[PBEsol+DMFT] TbCo2B2 (#139) (remark: not the ground state; 4f levels left out): calculated band gap E_g = 0.0 eV
[HSE06 hybrid DFT] Ir4RhAl5 (#123), (110) facet, 6.3-Å-thick slab: calculated band gap E_g = 0.0 eV
[r2SCAN meta-GGA] Co3Si (#59), (100) facet, 5.9-Å-thick slab: calculated band gap E_g = 0.0 eV; vs experiment: bulk Co3Si (phase not stated): band gap 0 eV (metallic, no gap)
[HSE06 hybrid DFT] Sc2TiRu3Si3 (#38): calculated band gap E_g = 0.0 eV
[r2SCAN+D3(BJ)] Rb2InGaAs2O (#8): calculated band gap E_g = 1.4 eV
[r2SCAN meta-GGA] monoclinic BaBiO3 (C2/m): calculated band gap E_g = 0.3 eV
[HSE06 hybrid DFT] Al2Ga2NPAs2 (C2): calculated band gap E_g = 1.2 eV
[HISS] InAl4N5 (#82), (100) facet, 10.6-Å-thick slab: calculated band gap E_g = 2.6 eV; vs experiment: Al0.8In0.2N (alloy, P63mc): band gap 4.44 eV (film, in the basal plane, 300 K, spectroscopic ellipsometry)
[mBJ] LaInZnSe3 (#11): calculated band gap E_g = 1.6 eV
[r2SCAN meta-GGA] SrCuCo2F8 (#65) (remark: doubtful: so small a gap may close between the k-points): calculated band gap E_g = 0.0 eV
[HSE06 hybrid DFT] La2ZnSi (P21/m): calculated band gap E_g = 0.0 eV
[HSE06 hybrid DFT] Ti5PdSb2 (#140), (101) facet, 11.5-Å-thick slab: calculated band gap E_g = 0.0 eV
[HSE03] BaSrPt (#156), (11-20) facet, 8.8-Å-thick slab: calculated band gap E_g = 0.0 eV
[HSE06 hybrid DFT] Pt2BiSbAs2 (#4): calculated band gap E_g = 0.0 eV
[DFT (PBEsol)] chalcopyrite-ordered Ga2AsSb, (110) facet, 6.3-Å-thick slab: calculated band gap E_g = 0.0 eV; vs experiment: bulk GaAs0.5Sb0.5 (alloy, F-43m): band gap 0.81 eV
[HSE06 hybrid DFT] Ru2Co3 (#71), (110) facet, 8.4-Å-thick slab: calculated band gap E_g = 0.0 eV
[optB86b-vdW] KZnSb (#187), (11-20) facet, 11.2-Å-thick slab: calculated band gap E_g = 0.6 eV
[HISS] Ba2BiNbO6 (#12), (010) facet, 9.0-Å-thick slab: calculated band gap E_g = 2.0 eV; vs experiment: Ba2BiNbO6 (double perovskite, R-3): band gap 2.8 eV (film, 300 K, UV-vis-NIR absorption)
[TM] LaPdSn (P-62m), (10-10) surface, 6.6 Å film: calculated band gap E_g = 0.0 eV
[DFT (PBEsol)] Sr2MgRhO6 (#87), (100) facet, 11.0-Å-thick slab (remark: not the ground state; doubtful): calculated band gap E_g = 0.0 eV
[PBEsol+DMFT] Ti3V2N4 (#12): calculated band gap E_g = 0.0 eV
[r2SCAN meta-GGA] Bi2SOTe (#119): calculated band gap E_g = 0.2 eV
[rVV10] Hf3S4SeTe (Cm), sheet, 1 layer: calculated band gap E_g = 0.2 eV
[HSE06 hybrid DFT] Heusler DyPd2Sn: calculated band gap E_g = 0.0 eV
[ωB97X] Mg2CdO3 (#15): calculated band gap E_g = 8.0 eV
[HSE06+D3(BJ)] AgP2VS6 (#13), sheet, 2-layer (remark: not the ground state; doubtful): calculated band gap E_g = 1.5 eV
[DFT (PBEsol)] La2AuGe (#225): calculated band gap E_g = 0.0 eV
[r2SCAN+D3(BJ)] CdHg4Se5 (I-4): calculated band gap E_g = 0.0 eV
[HSEsol+SOC] Zn2InSb2 (P-3m1): calculated band gap E_g = 0.0 eV
[HSE06 hybrid DFT] Pt2B (P63/mmc), (10-11) surface, 7.3 Å film: calculated band gap E_g = 0.0 eV
[HSE06 hybrid DFT] Ti10BC5Si4 (P2/m): calculated band gap E_g = 0.0 eV
[HSE06 hybrid DFT] RhPt2B (Pmmn), (100) surface, 4.2 Å film: calculated band gap E_g = 0.0 eV